Simulation summary

Compound & Space group & Method & Volume per atom [Å³/atom] & expt. \\
\hline
ordered Ga$_{0.8}$Al$_{0.2}$P & I-4m2, #119 & DFT (PBE) & 21 & - \\
ordered MoTe$_{1.5}$S$_{0.5}$ & Cm, #8 & rVV10 & 25 & - \\
TiCo5 & R32 & MEAM (force field) & 11 & - \\
ordered BeSe$_{0.75}$S$_{0.25}$ & P-43m, #215 & DFT (PBEsol) & 16 & - \\
AgAl5 & P2/m & PET-OMat-S (machine-learned potential) & 17 & - \\
RbSrCl3 & P4/mbm & DFT (r2SCAN) & 34 & - \\
B20 MnSi & P2$_1$3, #198 & DFT (LDA) & 11 & volume 11.82 Å³/atom (diffraction) \\
Mg$_4$Cd$_2$SSe$_2$Te$_3$ & Cm, #8 & PET-OMAD-S (machine-learned potential) & 29 & - \\
Cs$_2$PbGeI$_2$Br$_4$ & I4/mmm, #139 & PET-OMat-S (machine-learned potential) & 42 & - \\
TaNbCN & R3m, #160 & DFT (PBEsol) & 11 & - \\
Au & - & DFT (PBE) & 18 & volume 16.88 Å³/atom (293 K, diffraction) \\
Mg3Se2S & Cmc21 & DFT (PBEsol) & 25 & - \\